Simulation summary

* germanium phosphide (space group R3m): HSE06+D3(BJ) (remark: doubtful) calculated band gap E$_{g}$ 0.39 eV [experiment: GeP (C2/m): band gap = 0.9 eV]
* Zr2TiSe3Te3 (space group P3m1), P substituting for Se (site 3 of 3), 1 in 12: PET-OMAD-S (machine-learned potential) (remark: doubtful: it includes the strain energy of another functional's geometry) substitutional energy 1.59 eV
* (100)-oriented tetragonal Heusler SnRh$_{2}$Fe surface, t$_{film}$ = 4.1 Å: SevenNet-0 (machine-learned potential) γ$_{surf}$ 1.35 J/m^2
* Ta$_{3}$B$_{4}$ (space group Immm), Nb on the Ta site (12-fold site), site fraction 1/15: PBEsol density of states N(E) averaged over approximately E$_{F}$ ± 0.4 eV 0.271 states/eV per atom
* (001)-oriented table salt surface, t$_{film}$ = 14.0 Å: PBEsol valence band maximum below the vacuum level 6.70 eV [experiment: NaCl (Fm-3m): ionisation energy = 8.54 eV (photoelectric threshold)]
* Au$_{4}$Y (space group C2/m): rMS-RPBEl density of states N(E) averaged over approximately E$_{F}$ ± 0.2 eV 0.268 states/eV per atom
* Ir$_{5}$Cr (space group P4/mmm): PBEsol+DMFT largest screened d-shell local moment in the paramagnetic phase 0.453 μ_B, maximum equal-time d-shell moment 2.079 μ_B, ratio of the quasiparticle effective mass to the band mass 1.131
* copper germanium sulfide (space group Cmc2$_{1}$): OFR2 CBM effective mass 0.12 mₑ
* AlLa$_{3}$O (space group Pm-3m), N on the O site, site fraction 1/8: r2SCAN lattice parameter along the a axis 5.044 Å, average distance from the impurity site to the 6 nearest atoms 2.500 Å, atomic volume change ΔΩ/Ω$_{0}$ 0.484 %
* lanthanum yttrium oxide (space group P-6m2), neutral La vacancy, 45-atom supercell, referenced to the pure elements: PET-OMat-S (machine-learned potential) formation energy 9.55 eV
* PdAg (space group P-6m2): optB88-vdW (remark: doubtful: it includes the strain energy of another functional's geometry) ΔH$_{f}$ -0.04 eV per atom
* Cu$_{5}$Rh$_{3}$ (space group R-3m), neutral Cu vacancy (site 3 of 3), 32 atoms per supercell: r2SCAN+D3(BJ)-ATM density of states N(E) averaged over approximately E$_{F}$ ± 0.4 eV 0.905 states/eV per atom
* GaPd$_{2}$Y, slab cut parallel to the (100) plane, thickness ~7 Å, In replacing the outermost Ga atoms: HISS vacuum work function 4.35 eV
* (001)-oriented AlNi$_{8}$ surface (space group I4/mmm), t$_{film}$ = 3.5 Å: r2SCAN density of states N(E) averaged over approximately E$_{F}$ ± 0.2 eV 1.255 states/eV per atom, degree of spin polarisation around E$_{F}$ -72.83 %, largest local spin magnetic moment μ$_{spin}$ 0.671 μ_B
* MgCu2SiS4 (space group Pmn21), Ag substituting for Cu, 25% Ag: LDA+U calculated largest energy gap near the Fermi level 1.909 eV, calculated energy gap between occupied and unoccupied states 1.909 eV [experiment: undoped MgCu2SiS4 (Pmn21): band gap = 3.2 eV (powder, UV/Vis/NIR diffuse reflectance)]
* (100)-oriented NiRh$_{3}$ surface (space group I4/mmm), t$_{film}$ = 5.6 Å: optPBE-vdW (remark: doubtful: it includes the strain energy of another functional's geometry) γ$_{surf}$ 2.37 J/m^2